First-principles data

Within SOGGA11, Na₃BrF₂ in P-3m1, no. 164 is found to have a heat of formation of -2.1 eV atom⁻¹. Within RPA@r²SCAN, CsLaSeTe in R3m, no. 160 is found to have a heat of formation of -1.8 eV atom⁻¹. Ca₂V₂O₇ (calcium pyrovanadate) in C2/m, no. 12 was studied in GGA-PBEsol, where its heat of formation equals -2.9 eV atom⁻¹. In experiments on Ca2V2O7 (P-1), the formation enthalpy is -3083 kJ/mol, or -2.905 eV/atom (298 K, Kubaschewski's thermochemical tables). LaGa₃ in Pmmn, no. 59 was studied in PET-OMAD-S (machine-learned potential), where its heat of formation equals -0.5 eV atom⁻¹. BeHgCdO3 in Imm2 was studied in SevenNet-0 (machine-learned potential), where its heat of formation equals -1.2 eV atom⁻¹. ErScO₂ in R-3m, no. 166 was studied in r²SCAN, where its heat of formation equals -3.0 eV atom⁻¹. Within vdW-DF-cx, ordered BeSe₀.₅Te₀.₅ in I-42d, no. 122 is found to have a heat of formation of -0.6 eV atom⁻¹. Within r²SCAN, Mo2VN3 in Amm2 is found to have a heat of formation of -0.7 eV atom⁻¹. Within PET-MAD-S 1.6 (machine-learned potential), CaCuAl in P-62m, no. 189 is found to have a heat of formation of -0.3 eV atom⁻¹. Zr2NbCo2 in Immm was studied in rVV10 (remark: doubtful: it includes the strain energy of another functional's geometry), where its heat of formation equals -0.2 eV atom⁻¹. Y₃Al in Pm-3m, no. 221 was studied in r²SCAN, where its heat of formation equals -0.2 eV atom⁻¹. LiNbO3-type zinc metatitanate in R3c, no. 161 was studied in rev-vdW-DF2, where its heat of formation equals -2.6 eV atom⁻¹. In experiments on ZnTiO3 (R-3), the formation enthalpy is -309.1 kcal/mol (298 K).